- CrCo5, (100) film, about 7 Å thick ({110} on the underlying cubic axes): DFT-PBEsol (remark: doubtful) a 3.447 Å, b-axis length 4.890 Å, mean distance to the closest neighbouring atom 2.358 Å, geometric thickness (center to center of the outermost atoms) 5.912 Å
- H<sub>4</sub>CuBO<sub>4</sub>Cl [P4/n]: DFT-r2SCAN a 6.131 Å, unit cell dimension c 5.666 Å [experiment: a = 6.19, c = 5.61 Å (bandylite, single crystal, Weissenberg X-ray diffraction)]
- A15 Ti<sub>3</sub>Pd, Pt atom occupying a Pd lattice site (PtPd), site fraction 1/8: DFT-r2SCAN a 5.039 Å, average distance from the impurity site to the 12 nearest atoms 2.804 Å, relative variation of the volume per atom -0.122 %
- CuSn<sub>2</sub> intermetallic [Fm-3m], Sb atom occupying a Sn lattice site (SbSn), site fraction 1/16: DFT-PBEsol a 6.400 Å, average distance from the impurity site to the 4 nearest atoms 2.764 Å, relative variation of the volume per atom 0.177 %
- V<sub>5</sub>BGe<sub>3</sub> [P6<sub>3</sub>/mcm]: DFT-r2SCAN a 7.302 Å, unit cell dimension c 4.905 Å
- Mg<sub>5</sub>YPt intermetallic [Cmcm], Cu atom occupying a Mg lattice site (CuMg) (10-fold site), site fraction 1/30: DFT-r2SCAN a 4.272 Å, b-axis length 10.05 Å, unit cell dimension c 14.15 Å, average distance from the impurity site to the 10 nearest atoms 3.029 Å, relative variation of the volume per atom -1.487 %
- K<sub>2</sub>TaSnO<sub>6</sub> (potassium tantalum tin oxide) [Fm-3m]: DFT-PBEsol a 8.076 Å
- CuHg<sub>2</sub>GaTe<sub>4</sub> (copper mercury gallium telluride) [I-42m], Sb atom occupying a Te lattice site (SbTe), site fraction 1/16: DFT-r2SCAN a 6.220 Å, unit cell dimension c 12.86 Å, average distance from the impurity site to the 4 nearest atoms 2.650 Å, relative variation of the volume per atom -0.365 %
- MnCu<sub>4</sub>ZnAl<sub>2</sub> intermetallic [P4/mmm]: DFT-PBEsol a 3.908 Å, unit cell dimension c 6.547 Å
- Y<sub>2</sub>HfPt<sub>3</sub>Si<sub>4</sub> (yttrium hafnium platinum silicide) [P-4m2]: DFT-r2SCAN a 4.135 Å, unit cell dimension c 10.56 Å
- Cs<sub>2</sub>LiAlCl<sub>6</sub> (cesium lithium aluminum chloride) [Fm-3m]: DFT-r2SCAN a 10.08 Å
- La2TiIr4Ge3 [C222], Mn substituting for Ir (site 1 of 3), 1 in 12: DFT-r2SCAN a 5.905 Å, b-axis length 5.906 Å, unit cell dimension c 10.81 Å, average distance from the impurity site to the 4 nearest atoms 2.536 Å, relative variation of the volume per atom 0.265 %
- YMnB4 [Pbam], Ti substituting for Mn, 1 in 8: DFT-PBEsol a 5.891 Å, b-axis length 11.39 Å, unit cell dimension c 3.382 Å, average distance from the impurity site to the 11 nearest atoms 2.307 Å, relative variation of the volume per atom 1.230 %
- monoclinic Rb<sub>2</sub>KYF<sub>6</sub>: DFT-HSE06 a 6.525 Å, b-axis length 6.699 Å, unit cell dimension c 11.31 Å
- ordered Ta<sub>0.4</sub>Nb<sub>0.6</sub>Ru [P2/m], Hf atom occupying a Ta lattice site (HfTa), site fraction 1/6: DFT-r2SCAN a 6.935 Å, b-axis length 3.090 Å, unit cell dimension c 7.430 Å, average distance from the impurity site to the 8 nearest atoms 2.697 Å, relative variation of the volume per atom 0.382 %
- In<sub>5</sub>Al<sub>2</sub>PAs<sub>6</sub> [I-4m2]: DFT-r2SCAN a 4.207 Å, unit cell dimension c 41.69 Å
- Y<sub>3</sub>Pt<sub>2</sub>Ag<sub>3</sub> intermetallic [P-62m]: DFT-r2SCAN a 7.412 Å, unit cell dimension c 3.672 Å, calculated density 9.319 g cm⁻³, mean distance to the closest neighbouring atom 2.888 Å, mean interatomic distance between platinum and its 9 nearest neighbouring atoms 2.916 Å
- Na<sub>3</sub>LiWO<sub>5</sub> (sodium lithium tungsten oxide) [P-1]: DFT-HSE06 a 5.632 Å, b-axis length 5.982 Å, unit cell dimension c 7.640 Å, calculated density 4.895 g cm⁻³, mean distance to the closest neighbouring atom 2.020 Å, minimum interatomic distance 1.814 Å [experiment: b = 6.025, c = 5.638 Å (single crystal, single-crystal X-ray diffraction, on the paper's own axes)]
- Te (tellurium) [P3<sub>1</sub>21], substitutional Sn atom (SnTe), site fraction 1/27: DFT-r2SCAN a 4.575 Å, unit cell dimension c 5.818 Å, average distance from the impurity site to the 2 nearest atoms 2.963 Å, relative variation of the volume per atom -3.662 %
- Fe<sub>2</sub>Pt<sub>5</sub>Ge (iron platinum germanide) [Pbam], Al atom occupying a Ge lattice site (AlGe), site fraction 1/4: DFT-PBEsol a 5.423 Å, b-axis length 10.67 Å, unit cell dimension c 3.928 Å, average distance from the impurity site to the 12 nearest atoms 2.711 Å, relative variation of the volume per atom -0.210 %
- ZrPtSi2 [Cmcm], As substituting for Si (3-fold site), 1 in 36: DFT-r2SCAN a 3.763 Å, b-axis length 17.83 Å, unit cell dimension c 3.929 Å, average distance from the impurity site to the 3 nearest atoms 2.433 Å, relative variation of the volume per atom 0.285 %
- Ac2SH4 [R-3m], P substituting for S, 1 in 7: DFT-r2SCAN a 4.213 Å, unit cell dimension c 22.83 Å, average distance from the impurity site to the 14 nearest atoms 3.201 Å, relative variation of the volume per atom 0.304 %
- ordered Cd<sub>0.4</sub>Hg<sub>0.4</sub>Zn<sub>0.2</sub>S [F222], Ga atom occupying a Hg lattice site (GaHg), site fraction 1/6: DFT-r2SCAN a 5.771 Å, b-axis length 5.789 Å, unit cell dimension c 28.99 Å, average distance from the impurity site to the 4 nearest atoms 2.314 Å, relative variation of the volume per atom -0.571 %
- HfTiSe2Te2 [P-3m1]: r²SCAN+D3(BJ) a 3.750 Å, unit cell dimension c 12.74 Å